DFT results

compound  symmetry  system  experimental value  functional  remark  result
intermetallic Pt2NiCo3  C2/m  -  -  EAM (force field)  -  atomic volume 12 Å^3/atom
Ag3YGa2Se6 (silver yttrium gallium selenide)  I-4  -  -  r2SCAN+D3(BJ)  -  theoretical band gap Eg 1.3 eV
BiAs3Se6  P21/m  +1.5% biaxial strain in the (001) plane, other dimensions held  -  evGW0@r2SCAN  -  theoretical Eg^dir 1.170 eV
Ti4CrMoFe2  P4/mmm  -  -  r²SCAN  doubtful: the cells may be in different spin or electronic states, so their differences needn't come from the stated change  atomic volume 14 Å^3/atom
Sc4Bi3Se (scandium bismuth selenide)  Cmmm  at 3 GPa  -  mBEEF  -  near-Fermi-level density of states (DOS, window half-width ≈ 0.2 eV) 0.344 states/eV per atom
intermetallic V8Zn  I4/mmm  +1% uniaxial strain along [100]  -  r²SCAN  -  strain energy -0.349 meV atom⁻¹; applied uniaxial stress (σ > 0 for tension) 0.043 GPa
intermetallic Sc8Au6CdIn  C2/m  -  -  r²SCAN  -  mass per unit volume 9.152 g cm⁻³; average nearest-neighbour interatomic distance 2.882 Å; cell length a 16.09 Å; cell length b 4.831 Å; unit-cell edge length c 8.384 Å; β (conventional cell) 99.91 deg
KIrS2 (potassium iridium sulfide)  P-3m1  -  -  r2SCAN+D3(BJ)  -  lowest ω_opt(Γ) (< 0 if imaginary) 107.5 cm-1; average high-frequency dielectric constant 7.694; static refractive index n(0) averaged over directions 2.774
intermetallic Fe5CoRh2  I4/mmm  -1.5% biaxial strain in the (001) plane  -  DFT-LDA  -  atomic volume 12 Å^3/atom
intermetallic CeZnIn  P63/mmc  -  -  HISS  -  net magnetic moment μ 0.5 Bohr magnetons per atom
Ir2AgRu4  Imm2  -  -  r²SCAN  -  cell length a 2.711 Å; cell length b 3.811 Å; unit-cell edge length c 19.32 Å; mass per unit volume 14.91 g cm⁻³; average nearest-neighbour interatomic distance 2.654 Å; smallest first-neighbour distance of silver 2.711 Å
Al3In4N2As5  R3m  -  -  r²SCAN  -  enthalpy of formation -0.3 eV/atom
ThSi2-type yttrium disilicide  I41/amd  -  -  N12  -  incompressibility 116 GPa
TiMn4In  F-43m  -  -  r2SCAN+rVV10  doubtful  enthalpy of formation 0.0 eV/atom
Cd5SSeTe3  Cm  +1.5% biaxial strain in the (001) plane  -  PBE0  -  theoretical band gap Eg 1.8 eV
ordered Hf0.5Ti0.5O2  P4/nmm  -  HfTiO4 (orthorhombic alpha-PbO2 type, disordered, Pbcn): formation enthalpy -2034 kJ/mol (powder, 298 K, oxide-melt solution calorimetry with tabulated oxide enthalpies)  GGA-PBEsol  -  enthalpy of formation -3.2 eV/atom